Compound, Space group, Case, Method, Calculated band gap [eV], lab value
Ta2O5, No. 51, -, mTASK, 3.17, Ta2O5 (phase not stated): band gap 4.0 eV (approximate)
C7H5Br2NO2, No. 2, uniaxially strained by -1.5% along [001], HSE06+D3(BJ), 3.77, -
BiSeI, No. 11, -, DD-RSH-CAM, 2.04, "BiSeI (Pnma): band gap 1.29 eV (powder, diffuse reflectance)"
NiTa2Cl12, No. 2, -, evGW0@r2SCAN, 4.63, -
Pt3PdNi4, No. 25, -, optPBE-vdW, 0.00, -
Ni5CoCu4Bi2, No. 8, -, HISS, 0.00, -
ordered AgSn0.5Si0.5Te2, No. 1, uniaxially strained by +1.5% along [010], r2SCANh, 0.55, -
Be2Ge2P3As, C2, -, HSE12s, 1.49, -
VTe2, No. 187, -, r2SCAN+rVV10, 0.18, -
Cd3SbCl3, No. 6, -, DD-PBE0, 1.91, -
VZrPt2S8, P3m1, at 1.5 GPa, HSE06+D3(BJ), 0.00, -
SrS3, Aea2, "+2.4% biaxial strain in the (001) plane, other dimensions held", DFT-PBEsol, 0.89, -